MACE-MPA-0 (machine-learned potential) gives orthorhombic PdSe2F [C2221] (uniaxial [100] strain of +1%) an average volume per atom of 20 A^3/atom. DFT (PBEsol) predicts that Y3Ru2In [P4/mmm] (+2% biaxial strain in the (110) plane) has an average volume per atom of 22 A^3/atom. r2SCAN meta-GGA gives cubic Rh3Sn [Pm-3m] an average volume per atom of 15 A^3/atom. r2SCAN meta-GGA gives monoclinic In3GaP3As [Cm] an average volume per atom of 25 A^3/atom. PET-OMat-S (machine-learned potential) gives ScNiAs [F-43m] an average volume per atom of 16 A^3/atom. r²SCAN+rVV10 gives trigonal PbSi2CGe2 [P3m1] ((11-20)-plane biaxial strain: +3%) an average volume per atom of 21 A^3/atom. HISS gives rhombohedral Ga5Al2As4Sb3 [R3m] ((10-10)-plane biaxial strain: -0.5%) an average volume per atom of 25 A^3/atom. r2SCAN meta-GGA gives orthorhombic YCuIn3 [Fmm2] an average volume per atom of 23 A^3/atom. HISS+SOC predicts that hexagonal Ta4SiC2As [P-6m2] has an average volume per atom of 14 A^3/atom. r2SCAN meta-GGA predicts that tetragonal CdSiN2 [I-42d] ((001)-plane biaxial strain: +2.4%) has an average volume per atom of 12 A^3/atom. HSE06 hybrid DFT gives tetragonal Ba2CuAuO4 [P4/mmm] ((100)-plane biaxial strain: -1%) an average volume per atom of 17 A^3/atom. In the lab, GaNbO4 (C2) shows a volume of 12.59 Å³/atom (diffraction). MACE-MPA-0 (machine-learned potential) predicts that GaNbO4 [F-43m] has an average volume per atom of 26 A^3/atom. SevenNet-0+D3(BJ) (machine-learned potential) predicts that orthorhombic InAlO3 [Cmc21] has an average volume per atom of 12 A^3/atom. PET-MAD-S 1.6 (machine-learned potential) predicts that monoclinic Li2InYSe4 [P2/m] has an average volume per atom of 22 A^3/atom. rev-vdW-DF2 predicts that rhombohedral Cd4SSeTe2 [R3m] has an average volume per atom of 32 A^3/atom. r2SCAN meta-GGA predicts that trigonal Sc5FeS6 [P-31m] (remark: not the ground state) has an average volume per atom of 18 A^3/atom.